DFT results

formula	space group	system	functional	remark	result	lab value
MgAgAs-type PtTiGe	-	substitutional Na on the Ti site, 1 in 8	MACE-MPA-0 (machine-learned potential)	-	substitutional energy 2.3 eV	-
Al2Ga4InP7	R3m	neutral antisite Ga on the P sublattice (site 4 of 7), 42-atom cell, from the pure elements	SevenNet-0+D3(BJ) (machine-learned potential)	-	E_f 1.7 eV	-
P2Se3	P2_1/c	-	r2SCAN+D3(BJ)	-	E_f -0.1 eV per atom	-
Mg4Pt3	R-3m	(0001) surface, 21.2 Å film	WC	doubtful: it includes the strain energy of another functional's geometry	surface energy per unit area 1.0 J/m²	-
AgCuAu2Sn2	Immm	(100) surface, 6.0 Å film	PET-OMat-S (machine-learned potential)	-	surface energy per unit area 0.7 J/m²	-
Cs3Ag3AsP	R3m	-	PET-OMat-S+D3(BJ) (machine-learned potential)	-	Voigt–Reuss–Hill shear modulus 5.82 GPa; VRH-averaged elastic modulus E 15.92 GPa; highest Γ-point phonon frequency of the simulation cell 298.8 1/cm; energy relative to the composition-weighted average of Cs3Ag3P2 and Cs3Ag3As2 in their R-3m forms 1.000 meV atom⁻¹; Poisson's ratio (Voigt–Reuss–Hill average) 0.366; aggregate compressional wave velocity VP 2.263 km s⁻¹	-
V5Si	Cmmm	(100) surface, 8.1 Å film	HSE	-	density of states N(E) averaged over approximately EF ± 0.2 eV 0.553 states/eV per atom	-
Zn4Ba8N4SbAs2P	Cm	-	HSE	-	mean bond length at the P site for 2-fold coordination 2.389 angstrom; mean bond length at the Sb site for 2-fold coordination 2.670 angstrom	-
Nb2W5C7	P-6m2	N substituting for C (site 2 of 4), 14.3% N	GGA-PBEsol	-	density of states N(E) averaged over approximately EF ± 0.4 eV 0.270 states/eV per atom	-
Pd2BaPSb	Fmmm	-	LDA	-	density of states N(E) averaged over approximately EF ± 0.4 eV 0.449 states/eV per atom	-
GaAl3N2As2	Pm	neutral Al-on-Ga antisite, 32-atom cell	HSE	-	density of states N(E) averaged over approximately EF ± 0.4 eV 0.010 states/eV per atom	-
Ag6Al	I4/mmm	-	EAM (force field)	-	minimum optical phonon frequency ω_min at the Γ point (imaginary modes negative) 45.00 1/cm	-
CoPt2Ni	R-3m	(11-20) surface, 5.3 Å film	vdW-DF-cx	-	density of states N(E) averaged over approximately EF ± 0.2 eV 1.477 states/eV per atom; electron spin polarization in an energy window around EF -69.44 %; largest atomic spin magnetic moment 2.072 μ_B	-
Ca4La	R-3m	(11-20) surface, 7.6 Å film	vdW-DF-C09	-	density of states N(E) averaged over approximately EF ± 0.2 eV 1.153 states/eV per atom	-
WMoGe2Si2	Amm2	(010) surface, 4.6 Å film	N12	doubtful: it includes the strain energy of another functional's geometry	surface energy per unit area 2.2 J/m²	-
ordered Mg0.25Cd0.5Hg0.25Te	I-42m	substitutional Ga on the Hg site, 1 in 4	PET-OMat-S (machine-learned potential)	-	substitutional energy 0.0 eV	-
AlScY2O6 (11-20) surface	R-3	8.2 Å film	r²SCAN	-	surface energy per unit area 1.3 J/m²	-
Al3CuRu	I4mm	neutral H interstitial, 25-atom cell	GGA-PBEsol	-	density of states N(E) averaged over approximately EF ± 0.4 eV 0.330 states/eV per atom	-
Ge3Si2C (11-20) surface	P3m1	7.3 Å film	PET-MAD-S 1.6 (machine-learned potential)	-	surface energy per unit area 0.7 J/m²	-
Ag5Cu4	I4/mmm	(101) surface, 11.3 Å film	GGA-PBEsol	-	density of states N(E) averaged over approximately EF ± 0.2 eV 0.302 states/eV per atom	-
3R-WSe2	-	-	MACE-MPA-0+D3(BJ) (machine-learned potential)	-	V/N 20 Å³/atom	WSe2 (P63/mmc): volume = 20.15 Å³/atom (diffraction)
Bi3Sb2Se	C2/m	-	r²SCAN	-	a 7.733 angstrom; b lattice parameter 13.02 angstrom; lattice parameter c 4.518 angstrom; ρ 8.502 g/cm^3; mean NN distance 3.121 angstrom; mean bond length at the Se site for 6-fold coordination 3.130 angstrom	-
Zn7Mg2Sr3	C2/m	-	HSE	doubtful: it includes the strain energy of another functional's geometry	E_f -0.1 eV per atom	-
Rb2KCs3S6	Imm2	-	optB88-vdW	doubtful: it includes the strain energy of another functional's geometry	E_f -1.1 eV per atom	-
PdSr3Ba2	Immm	-	HSE	-	computed band gap 0.0 eV	-
SnIrU	P-62m	substitutional Fe on the Ir site (next to 6 Sn and 3 U), 11.1% Fe	GGA-PBEsol	-	density of states N(E) averaged over approximately EF ± 0.4 eV 1.870 states/eV per atom; electron spin polarization in an energy window around EF 75.68 %; net spin magnetic moment per cell 17.91 μ_B; largest atomic spin magnetic moment 1.823 μ_B	-
Cu2MnSiSe4	I-42m	neutral Li interstitial, 32-atom cell	PBEsol+DMFT	-	largest screened d-shell local moment in the paramagnetic phase 4.790 μ_B; largest unscreened (instantaneous) d-shell local moment 4.813 μ_B	-
CuIr2Sc3 (110) surface	P4/mmm	8.9 Å film	HSE	-	computed band gap 0.0 eV	-
fcc Pt (311) surface	-	5.9 Å film	HSE	-	work function 6.1 eV	Pt (fcc, Fm-3m): work function = 5.65 eV (298 K)
Al2NiPtCo2 (110) surface	P4mm	7.9 Å film	GGA-PBEsol	-	density of states N(E) averaged over approximately EF ± 0.2 eV 0.878 states/eV per atom; electron spin polarization in an energy window around EF -27.25 %; largest atomic spin magnetic moment 1.283 μ_B	-
AlIr3V2 (110) surface	P4/mmm	5.9 Å film	r²SCAN	-	mean NN distance 2.527 angstrom; extent of the slab's atomic coordinates along the surface normal 4.742 angstrom; minimum interatomic distance 2.443 angstrom	-
Ga2CuTi6 (10-10) surface	P-62m	12.6 Å film	HSEsol	-	work function 4.1 eV	-